{"compound": "Cd₆S₃Se₂Te", "space_group": "Cm", "system": "under uniaxial strain of -1.5% in the [001] direction", "method": "PBEsol", "remark": "doubtful: the differences between the cells may be largely numerical noise or rounding", "electron effective mass m* [m_e]": 0.08}
{"compound": "Li₄AgCuSb₂", "space_group": "R3m", "method": "PET-OMat-S (machine-learned potential)", "V/N [Å³/atom]": 17.2}
{"compound": "CoPtSi₂", "space_group": "P2₁", "method": "PBE", "D(E) averaged from about 0.2 eV below to about 0.2 eV above E_F [states/eV per atom]": 0.404}
{"compound": "InTl₂GaSe₄", "space_group": "P2/m", "method": "PBEsol", "avg. NN distance at the In site (6 neighbors) [Å]": 2.754}
{"compound": "HgZnSTe", "space_group": "P-4m2", "method": "MACE-MPA-0 (machine-learned potential)", "lowest ω_opt(Γ) (< 0 if imaginary) [cm⁻¹]": 15.25}
{"compound": "chalcopyrite cadmium germanium phosphide", "method": "PET-MAD-S 1.6 (machine-learned potential)", "V/N [Å³/atom]": 22.5, "experimental value": "volume 22.15 Å³/atom (diffraction)"}
{"compound": "W₂NbCN₂", "space_group": "Pm", "method": "PET-MAD-S 1.6 (machine-learned potential)", "VRH shear modulus G [GPa]": 138.5, "modulus of elasticity (Hill average) [GPa]": 358.3, "Poisson's ratio from the Hill-averaged bulk and shear moduli": 0.294, "longitudinal sound velocity v_l (polycrystalline) [km/s]": 6.202, "polycrystalline shear wave velocity [km/s]": 3.352, "Debye temperature derived from elastic moduli [K]": 497.2}
{"compound": "TaNb₂VO₁₀", "space_group": "Pm", "system": "under uniaxial strain of -1.5% in the [100] direction", "method": "PBEsol", "energy relative to the unstrained structure [meV per atom]": 2.449, "uniaxial stress (tension positive) [GPa]": -3.869}
{"compound": "Cs₂Pb₂Br₃I₃", "space_group": "Pmmm", "method": "PBEsol", "formation energy per atom [eV per atom]": -1.28}
{"compound": "La₂Lu₂N₃F₃", "space_group": "Pm", "system": "+2% equibiaxial strain in (001)", "method": "HSEsol", "calculated E_g [eV]": 2.15}
{"compound": "Zn3Al5", "space_group": "P2/m", "method": "r²SCAN", "remark": "doubtful", "D(E) averaged from about 0.2 eV below to about 0.2 eV above E_F [states/eV per atom]": 0.284}
{"compound": "WMoTe4", "space_group": "Pm", "system": "+2% biaxial strain in the (001) plane", "method": "PBE+D3(BJ)", "V/N [Å³/atom]": 24.7}
{"compound": "Hf2Zr5CN6", "space_group": "Cm", "system": "-2.4% biaxial strain in the (001) plane", "method": "PBEsol", "D(E) averaged from about 0.4 eV below to about 0.4 eV above E_F [states/eV per atom]": 0.278, "energy relative to the unstrained structure [meV per atom]": 23.32, "avg. in-plane stress (+ = tension) [GPa]": -13.47}
{"compound": "SnGeS₂Se₂", "system": "2D slab, -2% uniaxial strain along the shortest lattice vector", "method": "HSE06@PBE", "ionisation energy [eV]": 6.13}
{"compound": "W3MoS8", "space_group": "P-6m2", "method": "PBEsol", "remark": "doubtful: it includes the strain energy of another functional's geometry", "formation energy per atom [eV per atom]": -0.94}
{"compound": "WMoS₄", "space_group": "P6̄m2", "method": "GFN1-xTB (tight binding)", "remark": "doubtful: it relaxed to a cell whose proportions differ from the given one's by over 8%", "lowest ω_opt(Γ) (< 0 if imaginary) [cm⁻¹]": 22.71}